First-principles data

PET-OMAD-S (machine-learned potential) predicts that cubic Ta7W (Im-3m) has a shear modulus (Hill average) of 24.75 GPa, a Young's modulus (Hill average) of 71.11 GPa, an elastic constant C11 of 211.5 GPa, an elastic constant C12 of 174.8 GPa, an elastic constant C44 of 30.27 GPa and a highest zone-centre vibration of the computed cell of 177.6 cm⁻¹.
MACE-MPA-0 (machine-learned potential) predicts that fluorite-type PtGa2 (Fm-3m) has a shear modulus (Hill average) of 16.64 GPa, a Young's modulus (Hill average) of 47.01 GPa, an elastic constant C11 of 104.2 GPa, an elastic constant C12 of 82.26 GPa, an elastic constant C44 of 22.02 GPa and a Poisson's ratio (Hill average) of 0.412.
PET-OMAD-S (machine-learned potential) gives In2BPSb2 (I-4m2) a shear modulus (Hill average) of 26.94 GPa, a Young's modulus (Hill average) of 70.63 GPa, an elastic constant C11 of 95.00 GPa, an elastic constant C12 of 36.98 GPa, an elastic constant C13 of 49.87 GPa and an elastic constant C33 of 98.98 GPa.
PET-OMAD-S (machine-learned potential) predicts that orthorhombic MgTe (Cmc2_1) has a shear modulus (Hill average) of 11.45 GPa, a Young's modulus (Hill average) of 31.09 GPa, a highest zone-centre vibration of the computed cell of 273.5 cm⁻¹, a Poisson's ratio (Hill average) of 0.357, a longitudinal speed of sound in a polycrystal of 3.694 km/s and a transverse speed of sound in a polycrystal of 1.740 km/s.
In experiments on HgTe (F-43m), the shear modulus is 14.7 GPa, the Young's modulus is 39.4 GPa (290 K, Hill average from single-crystal stiffnesses), the C11 is 59.7 GPa, the C12 is 36.6 GPa (zinc blende, 300 K), the C44 is 22.2 GPa and the Poisson's ratio is 0.344 (isotropic average of measured elastic constants). DFT-PBEsol gives HgTe (F-43m) a shear modulus (Hill average) of 14.08 GPa, a Young's modulus (Hill average) of 38.01 GPa, an elastic constant C11 of 52.57 GPa, an elastic constant C12 of 36.79 GPa, an elastic constant C44 of 20.76 GPa and a Poisson's ratio (Hill average) of 0.349.
DFT-PBEsol gives tetragonal ordered InSb0.5P0.5 (P-4m2) a shear modulus (Hill average) of 24.60 GPa, a Young's modulus (Hill average) of 63.82 GPa, a highest zone-centre vibration of the computed cell of 283.8 cm⁻¹, an energy of mixing from InP and InSb in the F-43m structure of 49.33 meV/atom, a Poisson's ratio (Hill average) of 0.297 and a longitudinal speed of sound in a polycrystal of 4.000 km/s.
PET-OMAD-S (machine-learned potential) gives NbAs (I41md) (at 10 GPa) a shear modulus (Hill average) of 86.75 GPa, a Young's modulus (Hill average) of 227.7 GPa, an elastic constant C11 of 301.7 GPa, an elastic constant C12 of 196.0 GPa, an elastic constant C13 of 150.9 GPa and an elastic constant C33 of 246.0 GPa.
PET-OMAD-S (machine-learned potential) predicts that tetragonal ordered CuAl0.5In0.5Te2 (I-4) has a shear modulus (Hill average) of 20.42 GPa, a Young's modulus (Hill average) of 54.15 GPa, a highest zone-centre vibration of the computed cell of 294.2 cm⁻¹, an energy of mixing from CuInTe2 and CuAlTe2 in the I-42d structure of 2.026 meV/atom, a Poisson's ratio (Hill average) of 0.326 and a longitudinal speed of sound in a polycrystal of 3.719 km/s.
As measured, Li (Im-3m) at ambient pressure has a shear modulus of 4.24 GPa, a Young's modulus of 11.8 GPa, a C44 of 8.8 GPa (298 K, EBSD-coupled nanoindentation) and a Poisson's ratio of 0.362. As measured, Li (bcc, Im-3m) at ambient pressure has a C12 of 11.44 GPa (single crystal, 298 K). As measured, Li (cubic, Im-3m) at ambient pressure has a C11 of 13.5 GPa (single crystal, 298 K, adiabatic). PET-OMAD-S (machine-learned potential) gives bcc Li (3 GPa) a shear modulus (Hill average) of 3.66 GPa, a Young's modulus (Hill average) of 10.41 GPa, an elastic constant C11 of 22.41 GPa, an elastic constant C12 of 21.85 GPa, an elastic constant C44 of 10.89 GPa and a Poisson's ratio (Hill average) of 0.421.
DFT-PBEsol predicts that SiGe (P-3m1) (+3% biaxial strain in the (0001) plane) has a shear modulus (Hill average) of 49.29 GPa, a Young's modulus (Hill average) of 117.7 GPa, an elastic constant C11 of 131.3 GPa, an elastic constant C12 of 29.69 GPa, an elastic constant C13 of 22.45 GPa and an elastic constant C33 of 165.9 GPa.
When PbF2 (Fm-3m) is measured, the shear modulus is 22.97 GPa (fluorite, single crystal, 300 K, Hill average of single-crystal constants, ultrasonic pulse), the Young's modulus is 60.6 GPa (β), the C11 is 91 GPa (cubic), the C12 is 47.2 GPa (fluorite, single crystal) and the C44 is 24.54 GPa (fluorite, single crystal). DFT-PBEsol gives cubic PbF2 a shear modulus (Hill average) of 24.14 GPa, a Young's modulus (Hill average) of 65.58 GPa, an elastic constant C11 of 113.2 GPa, an elastic constant C12 of 59.41 GPa and an elastic constant C44 of 22.47 GPa.
PET-OMAD-S (machine-learned potential) gives tetragonal AlGa2P2As (I-4m2) a shear modulus (Hill average) of 42.24 GPa, a Young's modulus (Hill average) of 106.7 GPa, an elastic constant C11 of 139.6 GPa, an elastic constant C12 of 29.60 GPa, an elastic constant C13 of 55.99 GPa and an elastic constant C33 of 111.3 GPa.
PET-OMAD-S (machine-learned potential) gives trigonal InAl2As3 (P3m1) a shear modulus (Hill average) of 30.58 GPa, a Young's modulus (Hill average) of 78.79 GPa, an elastic constant C11 of 108.5 GPa, an elastic constant C12 of 41.94 GPa, an elastic constant C13 of 34.06 GPa and an elastic constant C33 of 121.4 GPa.
PET-OMAD-S (machine-learned potential) predicts that monoclinic NbP2 (C2/m) has a shear modulus (Hill average) of 89.01 GPa, a Young's modulus (Hill average) of 221.9 GPa, a highest zone-centre vibration of the computed cell of 396.4 cm⁻¹, a Poisson's ratio (Hill average) of 0.246, a longitudinal speed of sound in a polycrystal of 6.947 km/s and a transverse speed of sound in a polycrystal of 4.030 km/s.
Measurements on CdS (P63mc) find a shear modulus of 15 GPa, a Young's modulus of 45 GPa and a longitudinal speed of sound of 4.5 km/s (single crystal, 300 K, piezoelectrically active mode). Measurements on CdS (hexagonal, P63mc) find a Poisson's ratio of 0.38 (polycrystal, 293 K). Measurements on CdS (hexagonal, class 6mm, P63mc) find a transverse speed of sound of 1800 m/s (piezoelectrically stiffened shear mode v4D). Stillinger-Weber (force field) gives cubic CdS (F-43m) a shear modulus (Hill average) of 41.66 GPa, a Young's modulus (Hill average) of 101.8 GPa, an energy relative to the wurtzite structure of 0.00 meV/atom, a Poisson's ratio (Hill average) of 0.222, a longitudinal speed of sound in a polycrystal of 4.913 km/s and a transverse speed of sound in a polycrystal of 2.937 km/s.
PET-OMAD-S (machine-learned potential) gives tetragonal ScAu4 (I4/m) a shear modulus (Hill average) of 46.16 GPa, a Young's modulus (Hill average) of 124.9 GPa, an elastic constant C11 of 184.7 GPa, an elastic constant C12 of 116.7 GPa, an elastic constant C13 of 122.2 GPa and an elastic constant C33 of 185.3 GPa.